Computed values

Crystal & Space group & Case & expt. & Functional & Remark & Result \\
\hline
wurtzite ZnS & P6$_{3}$mc & - & bulk modulus 76 GPa (single crystal) & PBEsol & - & compression modulus 79 GPa \\
hexagonal Ca$_{3}$ReH$_{7}$ & P6$_{3}$/mmc & - & - & PET-OMat-S (machine-learned potential) & without LO-TO splitting & highest-frequency Γ mode without LO–TO splitting 1717 1/cm \\
NiAg2Al3 & P4/mmm & -0.75% biaxial strain in the (001) plane & - & PBE & - & atomic volume 15.1 A^3/atom \\
orthorhombic LaHfPt$_{2}$ & Amm2 & - & - & PBE & - & near-Fermi-level density of states (DOS, window half-width ≈ 0.2 eV) 0.622 states/eV per atom; average band velocity magnitude at E$_{F}$ 4.368 10⁵ m/s \\
rhombohedral In$_{2}$Al$_{3}$P$_{2}$As$_{3}$ & R3m & - & - & GFN1-xTB (tight binding) & - & softest optical mode frequency at q = 0 (negative if unstable) 11.03 1/cm \\
trigonal MgHg$_{3}$O$_{4}$ & P3m1 & - & - & PBEsol & - & atomic volume 15.7 A^3/atom \\
monoclinic Ti$_{3}$Se$_{2}$O$_{4}$ & C2 & +3% biaxial strain in the (001) plane & - & PET-OMat-S (machine-learned potential) & - & strain energy per atom 5.291 meV/atom; mean biaxial stress (tension positive) 1.083 GPa \\
tetragonal LaFeSi & P4/nmm & -1.5% uniaxial strain along [001] & - & PBEsol & - & near-Fermi-level density of states (DOS, window half-width ≈ 0.2 eV) 0.872 states/eV per atom; strain energy per atom 0.840 meV/atom; σ (uniaxial, tension positive) -0.964 GPa \\
orthorhombic PbTiO$_{3}$ & Amm2 & - & - & GW (G0W0@PBE) & - & calculated band-gap energy 3.41 eV \\
trigonal TiSiC$_{2}$ & P3m1 & on the lattice of ZrSiC2 & - & PBEsol & - & calculated minimum direct energy gap 0.703 eV \\
orthorhombic CsNbWO$_{6}$ & Imma & - & - & r2SCAN & - & CBM effective mass 0.78 mₑ \\
InGa4N5 & R3m & - & - & LDA & without LO-TO splitting & highest-frequency Γ mode without LO–TO splitting 736 1/cm \\